[TM] BaSr2Au3O6 (barium strontium gold oxide) (space group C2/m, #12): volume = 21 Å³/atom
[HSE06] Sr2CaSnTe4 (space group P2/m), Pb substituting for Sn, 1 in 4: calculated widest gap near the Fermi level = 2.354 eV, calculated gap between filled and empty levels = 2.354 eV
[r2SCAN] InGa3Al2N6 (indium gallium aluminum nitride) (space group C2, #5): mean electron effective mass = 0.21 m_e
[HSE06] KRuO3 (potassium ruthenium oxide) (space group R-3m, #166), (10-11) face, 4.5 Å slab (remark: doubtful: it includes the strain energy of another functional's geometry): surface energy = 0.3 J/m2
[LDA] CoSe (space group P-3m1), Te substituting for Se, 1 in 18: density of states within about 0.4 eV of the Fermi level = 0.961 states/eV per atom
[r²SCAN+rVV10] FeRh2In intermetallic (space group Fm-3m, #225): density of states within about 0.2 eV of the Fermi level = 0.922 states/eV per atom, mean Fermi velocity = 2.090 10⁵ m/s, spin polarisation near the Fermi level = -60.68 %, largest spin moment on one atom = 3.500 μB
[r2SCAN] kyanite (Al2SiO5), Sb_Al (site 4 of 4), sublattice concentration 1/8: calculated widest gap near the Fermi level = 3.550 eV, calculated gap between filled and empty levels = 3.550 eV; vs observed: undoped Al2SiO5 (kyanite, P-1): band gap 9.4 eV (300 K, normal-incidence specular reflectance)
[WC] PdAu3Cu2In3 (space group P-62m), neutral Au-on-In antisite, 27-atom cell: density of states within about 0.4 eV of the Fermi level = 0.335 states/eV per atom
[PBEsol+SOC] Fe4Pt3Ni intermetallic (space group P4/mmm, #123): net magnetic moment = 1.6 μB/atom
[LDA] MgTa2O6 (space group P42/mnm), Ru substituting for Ta, 1 in 8 (remark: doubtful: it includes the strain energy of another functional's geometry): substitution energy = 7.8 eV
[r2SCAN] Fe3Co4Pt (space group I4/mmm), neutral Co-on-Fe antisite (14-fold site), 32-atom cell, from the pure elements: formation energy = 0.4 eV
[r2SCAN] La2Pd3Zn6 intermetallic (space group P31m, #157), neutral Vac_La, 33-atom simulation cell, with respect to the elemental phases: formation energy = 3.6 eV
[r2SCAN] V2Pd9Bi intermetallic (space group P4/mmm, #123), neutral Va_Pd (site 3 of 4), 24-atom supercell: density of states within about 0.4 eV of the Fermi level = 0.771 states/eV per atom, spin polarisation near the Fermi level = 48.85 %, net spin moment of the cell = 6.364 μB, largest spin moment on one atom = 1.828 μB
[r2SCAN] Ni3CN (space group Cmcm, #63): calculated band gap = 0.0 eV
[EAM (force field)] Cu4Al3 intermetallic (space group R3m, #160) (remark: without LO-TO splitting): highest zone-center phonon frequency = 322 cm-1
[OFR2] niobium monoxide (NbO) (space group Pm-3m, #221), S_O, sublattice concentration 1/12 (remark: doubtful: it includes the strain energy of another functional's geometry): substitution energy = 4.1 eV
[HSE06] delafossite copper indium oxide (space group R-3m, #166), Pd_Cu, sublattice concentration 1/7 (remark: doubtful: it includes the strain energy of another functional's geometry): substitution energy = 1.0 eV
[optB86b-vdW] calcium orthogermanate (Ca2GeO4) (space group Fddd, #70): volume = 14 Å³/atom; vs observed: Ca2GeO4 (Pnma): volume 14.46 Å³/atom (295 K, diffraction)
[r2SCAN] LaCoNi intermetallic (space group P-6m2, #187), neutral Ni_Co, 24-atom simulation cell, with respect to the elemental phases: formation energy = -0.9 eV
[HSE06] CoAl12 intermetallic (space group Im-3, #204), (0 0 1) face, 3.7 Å slab: calculated band gap = 0.0 eV
[HSE06] SrInAlS4 (strontium indium aluminum sulfide) (space group P4/nbm, #125): shear modulus (Hill average) = 19.51 GPa, Young's modulus (Hill average) = 49.29 GPa, elastic constant C11 = 55.53 GPa, elastic constant C12 = 18.75 GPa, elastic constant C13 = 16.15 GPa, elastic constant C33 = 111.3 GPa
[r2SCAN] BaB2HfO6 (space group R-3, #148), Ti_Hf, sublattice concentration 1/4: lattice constant a = 5.131 Å, lattice constant c = 16.72 Å, mean distance from the doped site to its 6 nearest neighbours = 1.966 Å, change in volume per atom = -1.732 %
[r2SCAN] ZrNi2Al5 intermetallic (space group I4/mmm, #139), Ti_Zr, sublattice concentration 1/5: density of states within about 0.4 eV of the Fermi level = 0.305 states/eV per atom
[r2SCAN] Y25Sb5Se18Cl2 (space group C2, #5), two solute atoms near each other: density of states within about 0.4 eV of the Fermi level = 0.480 states/eV per atom
[r²SCAN+rVV10] Nb7Au intermetallic (space group P4/mmm, #123), neutral Au_Nb (site 2 of 3), 32-atom supercell: density of states within about 0.4 eV of the Fermi level = 0.893 states/eV per atom
[r²SCAN+rVV10] Sc3Co2Pd (space group P4/mmm): density of states within about 0.4 eV of the Fermi level = 0.377 states/eV per atom, spin polarisation near the Fermi level = 41.04 %, largest spin moment on one atom = 1.231 μB
[CAM-B3LYP] ordered Mg0.5Zn0.5O (space group P2/m, #10), neutral F_i, 32-atom supercell (remark: doubtful): calculated widest gap near the Fermi level = 5.256 eV, net spin moment of the cell = 1 μB, largest spin moment on one atom = 0.464 μB; vs observed: Mg0.5Zn0.5O (alloy, P63mc): band gap 4.5 eV (film)
[HSEsol] zinc oxide (ZnO) (space group Pnma, #62), (0 0 1) face, 7.8 Å slab: calculated band gap = 3.0 eV; vs observed: bulk ZnO (P63mc): band gap 3.37 eV (powder, 10 K, photoluminescence)
[PBEsol] FeNi5 intermetallic (space group Cmmm, #65), (0 1 0) face, 10.4 Å slab: density of states within about 0.2 eV of the Fermi level = 0.991 states/eV per atom, largest spin moment on one atom = 2.776 μB
[HSE06] potassium tetrafluoroargentate(III) (KAgF4) (space group I4/mcm, #140), Cd_Ag, sublattice concentration 1/4 (remark: doubtful: two programs disagree under PBEsol): mean distance from the doped site to its 4 nearest neighbours = 2.008 Å
[PBEsol] ordered In0.75Ga0.25N (space group P3m1, #156), O_N (site 2 of 4), sublattice concentration 1/16: calculated gap between filled and empty levels = 0.000 eV
[r2SCAN] In2Au4SbBi (space group I4/mmm, #139), neutral Au_Sb, 32-atom supercell: mean outward shift of the defect site's first shell of neighbours = -0.051 Å, largest shift of a host atom = 0.056 Å